[DFT-PBEsol] wurtzite InN (P63mc), +1.2% uniaxial strain along [11-20]: bulk modulus K = 133 GPa [expt.: unstrained InN (wurtzite, P63mc): bulk modulus = 139 GPa (X-ray)]
[DFT (LDA)] tetragonal Al2BAs3 (I-4m2), -1.5% equibiaxial strain in (110), other strain components zero: E_strain = 6.047 meV/atom, average in-plane stress (σxx + σyy)/2 (tensile > 0) = -3.393 GPa
[DFT-PBEsol] hexagonal Li3P (P63/mmc), -1% biaxial strain in the (11-20) plane: bulk modulus K = 44 GPa [expt.: Li3P (hexagonal Na3As-type, P63/mmc): bulk modulus = 30 GPa (powder, 300 K, XRD pressure-volume data)]
[DFT-r2SCAN] rhombohedral TiNbC2 (titanium niobium carbide) (R-3m): ΔEf = -0.9 eV atom⁻¹
[DFT-PBEsol] cubic Mo3Ni intermetallic (Pm-3m): density of states within about 0.2 eV of the Fermi energy = 0.809 states/eV per atom, avg. Fermi velocity vF = 5.234 10⁵ m/s, polycrystalline shear modulus in the Voigt-Reuss-Hill approximation = 89.14 GPa, VRH-averaged elastic modulus E = 240.3 GPa, C11 = 319.0 GPa, C12 = 236.0 GPa
[DFT-PBEsol] AlB2-type MgB2 (P6/mmm), +0.8% uniaxial strain along [0001]: density of states within about 0.2 eV of the Fermi energy = 0.234 states/eV per atom, avg. Fermi velocity vF = 8.415 10⁵ m/s, direction-averaged Drude plasma frequency = 7.094 eV, unscreened plasma energy in the basal plane = 7.273 eV, c-axis unscreened plasma energy = 6.722 eV, orientationally averaged ρλ figure of merit = 8.999 10⁻¹⁶ Ω m² [expt.: MgB2 (P6/mmm): plasma energy = 6.3 eV (roughly, along c, from the spectral weight below 1.7 eV, at room temperature, by ellipsometry and reflectivity, on a single crystal); unstrained MgB2 (P6/mmm): plasma energy = 6.3 eV (in the basal plane, 295 K, ellipsometry and reflectivity)]
[DFT-PBEsol] trigonal ScInGaN3 (scandium indium gallium nitride) (P3m1): C13 = 101.0 GPa, C33 = 398.4 GPa, C44 = 94.87 GPa, Voigt-Reuss-Hill Poisson ratio ν_VRH = 0.278, longitudinal wave velocity of the polycrystalline aggregate = 7.119 km s⁻¹, vt (polycrystal) = 3.948 km s⁻¹
[PBEsol on HSE06 bands + SOC] tetragonal ordered AlAs0.5Sb0.5 (P-4m2): electron mobility (directional average, 300 K) = 1449 cm² V⁻¹ s⁻¹, ab-plane electron mobility μe at T = 300 K = 1467 cm² V⁻¹ s⁻¹, c-axis component of the electron mobility tensor at 300 K = 1412 cm² V⁻¹ s⁻¹, μn (∥ strain plane, avg., 300 K) = 1467 cm² V⁻¹ s⁻¹, electron drift mobility at 300 K, perpendicular to the strain plane = 1412 cm² V⁻¹ s⁻¹
[DFT-PBEsol] orthorhombic Al3PN2 (Cmc21): polycrystalline shear modulus in the Voigt-Reuss-Hill approximation = 79.11 GPa, VRH-averaged elastic modulus E = 202.2 GPa, maximum zone-centre vibrational frequency of the computational cell = 675.1 1/cm, E_mix (ref. AlN and AlP, both P63mc) = 120.4 meV/atom, Voigt-Reuss-Hill Poisson ratio ν_VRH = 0.278, calculated Vickers hardness (empirical relation) = 11.95 GPa
[GLLB-SC] rhombohedral CdGeN2 (R-3m): electron band mass = 0.12 m₀
[DFT-r2SCAN] B2 YZn (Pm-3m), -3% strain applied along the [001] axis: ρλ perpendicular to the c-axis = 11.24 10⁻¹⁶ Ω m², (ρλ)_c = 11.94 10⁻¹⁶ Ω m², E_strain = 3.981 meV/atom, tension-positive uniaxial stress = -1.909 GPa
[DFT-PBEsol] zinc-blende ZnS, shear strain of +4.5% between the [001] and [110] directions: polycrystalline shear modulus in the Voigt-Reuss-Hill approximation = 34.48 GPa, VRH-averaged elastic modulus E = 90.38 GPa, E_strain = 5.875 meV/atom, τ_shear = 2.175 GPa, Voigt-Reuss-Hill Poisson ratio ν_VRH = 0.311 [expt.: unstrained ZnS (cubic, F-43m): shear modulus = 31.5 GPa; unstrained ZnS (sphalerite, F-43m): Poisson's ratio = 0.31 (isotropic polycrystal average); unstrained ZnS (zincblende, F-43m): Young's modulus = 75 GPa]